DFT results

Crystal & Space group & System & Method & Remark & Result & experiment \\
\hline
Mg$_3$SbAs & P3m1 & - & r²SCAN+rVV10 & - & calculated density 3.82 g/cm^3; decomposition energy ΔE$_d$ (compound minus competing phases) 37 meV per atom; crystal binding energy relative to isolated atoms 2.86 eV/atom & - \\
NaPS$_3$ & P2$_1$/m & - & PBE & - & calculated density 1.97 g/cm^3; decomposition energy ΔE$_d$ (compound minus competing phases) -9 meV per atom; crystal binding energy relative to isolated atoms 3.33 eV/atom & - \\
LiBaCl3 & Ama2 & - & BEEF-vdW & - & net magnetization 0.0 μ_B/atom & - \\
H$_3$OF & Pnma & - & r²SCAN+rVV10 & - & mean atomic volume 7 Å3/atom & volume 8.03 Å³/atom (diffraction) \\
Ag$_4$KBr$_5$ & I$\bar{4}$ & - & r2SCAN & - & formation enthalpy -0.7 eV/atom & - \\
MgNiFeO4 & Imma & - & r²SCAN+U & - & formation enthalpy -1.8 eV/atom & - \\
TiMnO$_3$-I & - & - & r²SCAN+rVV10 & - & net magnetization 0.0 μ_B/atom & - \\
TlCuCl₂F & Cmme, #67 & - & r²SCAN+rVV10 & - & formation enthalpy -1.3 eV/atom & - \\
Co$_4$Cs$_3$O$_8$ & P1 & - & r²SCAN+U & - & largest atomic magnetic moment 2.88 μB; μ$_{0M}$ 0.04 T; E(lowest non-FM order) − E(FM) -343 meV per magnetic atom & - \\
CsGaS2-mC16 & C2/c & - & r²SCAN+rVV10 & the crystal is unstable & energy release (−ΔE) on reactive uptake of O$_2$ 4.55 eV per molecule & - \\
Zn$_5$Li$_{13}$Si$_2$ & R3m & - & PBE & - & net magnetization 0.0 μ_B/atom & - \\
Mn$_2$Mo$_3$GeN & Fd$\bar{3}$m & - & LDA & - & formation enthalpy -0.4 eV/atom & - \\
RbClO$_4$ & I4$_1$/amd & - & HSE06 & - & computed minimum direct energy gap 7.64 eV & - \\
V5Be2B4 & Immm & no spin & r2SCAN & - & formation enthalpy -0.6 eV/atom & - \\
K2MnPdCl6 & P21/c & - & r²SCAN+U & - & mean atomic volume 24 Å3/atom & - \\
VLiCs$_2$S$_4$ & Fddd & - & PBE & - & net magnetization 0.0 μ_B/atom & - \\
rhabdophane-type LaPO$_4$ & - & - & r²SCAN+rVV10 & - & mean atomic volume 16 Å3/atom & LaPO4 (P21/c): volume 12.79 Å³/atom (diffraction) \\
BiNaRb$_2$Cl$_6$ & Fm$\bar{3}$m & - & HSE06 & - & computed minimum direct energy gap 4.90 eV & - \\
CrScLiF$_6$ & P2/c & - & r²SCAN+rVV10 & - & formation enthalpy -3.5 eV/atom & - \\
CdPbO$_3$ & R$\bar{3}$ & - & r²SCAN+rVV10 & - & shear elastic modulus 42 GPa; Young's modulus of elasticity 113 GPa & - \\
KGeH$_3$ & R3m & - & r2SCAN & - & calculated density 2.04 g/cm^3; decomposition energy ΔE$_d$ (compound minus competing phases) 28 meV per atom; crystal binding energy relative to isolated atoms 2.50 eV/atom & - \\
PbO & P4/nmm & - & r²SCAN+U & - & net magnetization 0.0 μ_B/atom & - \\
SrCO$_3$ & Pmmn & - & PBE & - & net magnetization 0.0 μ_B/atom & - \\
YBaNaF$_6$ & P$\bar{6}$ & - & r2SCAN & - & net magnetization 0.0 μ_B/atom & - \\
LiSr2Mg2N3 & P63/mmc & - & PBE & - & calculated density 3.86 g/cm^3; decomposition energy ΔE$_d$ (compound minus competing phases) 52 meV per atom; crystal binding energy relative to isolated atoms 3.52 eV/atom & - \\
Cs2Au3TlAs2 & R-3m & - & HSE06 & - & computed minimum direct energy gap 1.43 eV & - \\
Fe$_3$Li$_3$Te$_2$O$_{12}$ & P1 & - & r²SCAN+U & - & net magnetization 0.2 μ_B/atom & - \\
Fe$_2$SrSi$_2$ & I4/mmm & - & r2SCAN & - & mean atomic volume 18 Å3/atom & - \\
FeGe$_2$ & Fm$\bar{3}$m & double counting: fixed, kelvin: 600 & PBEsol+DMFT at 600 K with a fixed double counting, paramagnetic & - & paramagnetic DMFT band gap 0.0 eV; DMFT mass enhancement 1/Z 1.9; linear specific-heat coefficient γ (DMFT, per f.u.) 14.8 mJ/(mol K²); DMFT long-time local moment along one axis in the paramagnetic state, maximum over sites 0.9 μB; largest equal-time local moment ⟨m_z²⟩^(1/2) from dynamical mean-field theory (DMFT) 1.89 μB & FeGe2 (I4/mcm): band gap 0 eV (metallic, no gap) \\
FeNa$_2$ON & I2$_1$2$_1$2$_1$ & - & r2SCAN & - & net magnetization 0.0 μ_B/atom & - \\
W$_3$Ba$_2$K$_2$O$_{12}$ & P1 & - & r2SCAN & - & computed minimum direct energy gap 4.83 eV & - \\
KO & I4/mmm & - & r²SCAN+U & - & net magnetization 0.5 μ_B/atom & - \\